First-principles data

At the SevenNet-0 (machine-learned potential) level, HfW3Mo2N6 [C2/m] (-1.2% biaxial strain in the (001) plane) shows a volume of 10.2 Å³ per atom. Experimentally, unstrained PbMg2 (Fm-3m) has a shear modulus of 28.3 GPa, a Young's modulus of 68.2 GPa, a C11 of 71.7 GPa, a C12 of 22.1 GPa, a C44 of 30.9 GPa and a Poisson's ratio of 0.21. At the PET-OMat-S (machine-learned potential) level, antifluorite PbMg₂ (using the Mg₂Sn cell parameters) shows a shear modulus (Hill average) of 22.01 GPa, a Young's modulus (Hill average) of 56.96 GPa, an elastic constant C11 of 71.35 GPa, an elastic constant C12 of 33.52 GPa, an elastic constant C44 of 24.34 GPa and a Poisson's ratio (Hill average) of 0.294. At the RPBE level, SnNaN [P6₃mc, No. 186] shows an elastic constant C33 of 76.74 GPa, an elastic constant C44 of 11.85 GPa, a Poisson's ratio (Hill average) of 0.250, a longitudinal speed of sound in a polycrystal of 4.250 km/s, a transverse speed of sound in a polycrystal of 2.454 km/s and an elastic Debye temperature of 303.8 K. According to HSE06@PBE, Zn₄Mg₂S₅Se [P3m1, No. 156] has a calculated band gap of 2.76 eV. At the GFN1-xTB (tight binding) level, ordered AlP₀.₇₅As₀.₂₅ [I-42m, No. 121] shows a bulk modulus of 69 GPa. At the LDA level, BiTaBa₆Na₂O₁₂ [R-3, No. 148] shows a density of 6.696 g/cm³, a mean distance to the nearest neighbour of 2.240 Å, a lattice constant a of 10.23 Å, a lattice constant c of 11.91 Å and a mean distance from the Ta site to its 6 nearest neighbours of 2.005 Å. According to PET-OMat-S (machine-learned potential), CoSnSb2 [R3m] has a volume of 28.8 Å³ per atom. At the PBE level, ZnMgSSe [P3m1, No. 156] (biaxially strained by +1.2% in the (0001) plane) shows an electron effective mass of 0.16 electron masses. According to HSE06@PBE, WZnSr₂O₆ [P2₁/c, No. 14] (biaxially strained by -2% in the (001) plane) (remark: doubtful: the step to a band edge, which was taken from another method's bands, may not hold here) has a calculated band gap of 4.88 eV. According to HSE06, a 2D slab of Sb₂Te₃ has a calculated band gap of 1.02 eV. Experimentally, Sb2Se3 (Pnma) has a volume of 27.09 Å³/atom (diffraction). According to r2SCAN+rVV10, rhombohedral Sb₂Se₃ has a volume of 27.2 Å³ per atom. When CuScO2 (R-3m) is measured, the volume is 12.75 Å³/atom (diffraction). At the r2SCAN+D3(BJ) level, delafossite CuScO₂ [R-3m, No. 166] shows a volume of 12.6 Å³ per atom. At the rSCAN level, a 2D slab of PbGeCTe (isotropic in-plane strain of -2%) shows an energy relative to the unstrained cell of 16.33 meV/atom and a mean in-plane stress, positive in tension of -5.605 N/m. According to rev-vdW-DF2, GeSi₅C₅Sn [P3m1, No. 156] has a lattice constant a of 3.090 Å, a lattice constant c of 18.86 Å, a density of 4.170 g/cm³, a mean distance to the nearest neighbour of 1.970 Å, a shortest distance from Ge to its first shell of neighbours of 2.504 Å and a longest distance from Ge to its first shell of neighbours of 2.504 Å. According to PBE, YHF2 [P4/mmm] has a lowest optical phonon at the zone centre (negative if imaginary) of 85.60 cm⁻¹. According to MACE-MPA-0 (machine-learned potential), CoMnF₄ [Cmm2, No. 35] (under uniaxial strain of -0.8% in the [010] direction) has an energy relative to the unstrained cell of 0.357 meV/atom and a uniaxial stress, positive in tension of -1.073 GPa.